Calculated properties

Compound  Space group  System  Theory  Result  measured
tetragonal Hf1 O6 Sn1 Sr2  P4/mmm  -  HSE06@PBE  computed band gap 4.44 eV  -
BaB2S4  Cc  +1.2% biaxial strain in the (100) plane  PBEsol+D3  volume 20.4 Å³ per atom  unstrained BaB2S4 (Cc): volume 20.99 Å³/atom (diffraction)
monoclinic Ge3 Hf1 O8  C2/m  -  optB86b-vdW+U  mean electron mass 0.27 electron masses  -
HfTi3Si2Ge2  Pm  -2.4% uniaxial strain along [100]  DFT-r2SCAN  volume 15.8 Å³ per atom  -